{"formula": "C1 Mg1 N2", "sg": "R-3m, #166", "xc": "DFT-r2SCAN", "static dielectric constant ε0": 8.1}
{"formula": "RuSi2Al6", "sg": "P-62m", "case": "on the lattice of RuGa2Al6", "xc": "DFT-HSE06", "remark": "doubtful", "N(E) within ~0.2 eV of EF [states/eV per atom]": 0.317}
{"formula": "Cs1 O1", "sg": "Cmce, #64", "case": "uniaxial ε_[010] = +2.25%, ε⊥ = 0", "xc": "DFT-PBEsol", "calculated direct band gap [eV]": 1.841}
{"formula": "Al1 Ga2 N1 P2", "sg": "Imm2, #44", "case": "ε_biax = -3% in the (001) plane, all other strains zero", "xc": "DFT-PBEsol", "calculated direct band gap [eV]": 0.213}
{"formula": "alpha-As2Te3", "sg": "C2/m, #12", "case": "biaxial ε∥ = +1%, (001) plane", "xc": "rVV10", "volume per atom [Å³/atom]": 30.7, "measured": "unstrained As2Te3 (C2/m): volume 28.47 Å³/atom (diffraction)"}
{"formula": "Cd1 In1 N1 Sc2", "sg": "P4/mmm, #123", "xc": "DFT-PBEsol", "remark": "without LO-TO splitting", "highest-frequency Γ mode without LO–TO splitting [cm-1]": 417}
{"formula": "Cl1 Cs1 H1 O1 Rb1", "sg": "P1, #1", "case": "biaxial ε∥ = +0.75%, (001) plane", "xc": "GW (G0W0 from HSE06)", "calculated E_gap [eV]": 6.03}
{"formula": "Co1 Ge2 Hf1", "sg": "P4/nmm, #129", "case": "biaxial ε∥ = +1.5%, (110) plane", "xc": "PET-OMat-S (machine-learned potential)", "total energy per atom referenced to zero strain [meV per atom]": 5.872, "average in-plane stress (σxx + σyy)/2 (tensile > 0) [GPa]": 3.860}
{"formula": "Pb1 Sn1 Sr1 Te3", "sg": "Imm2, #44", "xc": "DFT-PBEsol", "minimum optical phonon frequency ω_min at the Γ point (imaginary modes negative) [cm-1]": 17.88}
{"formula": "Au1 Br3 Cs4", "sg": "Cmmm, #65", "xc": "DFT-PBEsol", "remark": "without LO-TO splitting", "highest-frequency Γ mode without LO–TO splitting [cm-1]": 81}
{"formula": "Ag2 Cu1 Mg1", "sg": "I4/mmm, #139", "xc": "HSE12s", "calculated E_gap [eV]": 0.00}
{"formula": "Ca1 O6 Ta2", "sg": "P4/mmm, #123", "xc": "DFT-r2SCAN", "formation energy [eV/atom]": -3.24}
{"formula": "Ga1 Zn1 Zr1", "sg": "F-43m, #216", "xc": "vdW-DF-cx", "minimum optical phonon frequency ω_min at the Γ point (imaginary modes negative) [cm-1]": 183.4}
{"formula": "La2Ge2Se", "sg": "R-3m", "case": "+2.25% shear strain between [0001] and [11-20]", "xc": "PET-OMat-S (machine-learned potential)", "remark": "without LO-TO splitting", "highest-frequency Γ mode without LO–TO splitting [cm-1]": 202}
{"formula": "In3Ga2P5", "sg": "Imm2", "xc": "PET-MAD-S 1.6 (machine-learned potential)", "volume per atom [Å³/atom]": 23.4}
{"formula": "Ti5In", "sg": "P4/mmm", "xc": "PET-MAD-S 1.6 (machine-learned potential)", "formation energy [eV/atom]": -0.05}